* Zn2NBr, ultrathin sheet, -2% biaxial strain in its plane: PBE calculated energy gap 0.56 eV
* NbW2Mo2Si10 (Fmmm), +1.6% biaxial strain in the (100) plane, other dimensions held: PBE density of states within about 0.4 eV of the Fermi energy 0.222 states/eV per atom
* FeCoNiAl (P4mm), +1.5% shear strain between [100] and [001]: PBEsol mean nearest-neighbour distance 2.419 Å, shortest bond length from Ni to its first coordination sphere 2.444 Å, maximum distance from Ni to its first-shell neighbors 2.867 Å
* CdZnF4 (Cmmm), at 6 GPa: HSE06@PBE calculated energy gap 5.36 eV
* HfCo6Ge3Si3 (P-6m2): PBEsol density of states within about 0.4 eV of the Fermi energy 0.656 states/eV per atom
* ordered HfGe0.5Si0.5Te (P-4m2): r²SCAN (remark: doubtful: it relaxed to a cell whose proportions differ from the given one's by over 8%) formation energy -0.77 eV/atom
* NbSnS4, sheet: PBEsol mean nearest-neighbour distance 2.490 Å, thickness excluding van der Waals radii 3.173 Å, lattice parameter a 3.455 Å, lattice parameter b 6.086 Å, mean bond length between the Sn site and its 6 nearest neighbours 2.639 Å
* Sr2TlAsI2 (P-6m2), +2.25% biaxial strain in the (0001) plane: PBE lowest optical phonon frequency at Γ (imaginary shown as negative) 29.57 cm-1
* SnSeTe (P3m1), -0.75% uniaxial strain along [1-100]: PBE+D3(BJ) volume per atom 27.1 Å^3/atom
* GeSi13 (R3): PET-OMAD-S (machine-learned potential) formation energy 0.00 eV/atom
* Zn2NiO3 (P-3m1), -3% biaxial strain in the (0001) plane: rigid-ion Morse (force field) volume per atom 8.7 Å^3/atom
* TaW5Mo2 (Pm), -1% biaxial strain in the (010) plane: rev-vdW-DF2 calculated energy gap 0.00 eV
* Nb3CN2 (C2/m), +3.6% uniaxial strain along [001], other dimensions held: PET-MAD-S 1.6 (machine-learned potential) strain energy 17.83 meV per atom, uniaxial tensile stress (negative in compression) 14.00 GPa
* AgCuCl2 (P3m1), +2.4% biaxial strain in the (0001) plane: PBE calculated energy gap 0.34 eV
* BaN2 (C2/c), -2.4% uniaxial strain along [100]: PET-OMat-S (machine-learned potential) strain energy 1.054 meV per atom, uniaxial tensile stress (negative in compression) -0.780 GPa
* YTaO4 (P-4m2), at 2.5 GPa: LDA calculated minimum direct band gap 2.765 eV [observed: YTaO4 (C2/c) at ambient pressure: band gap 5.0 eV (transmittance)]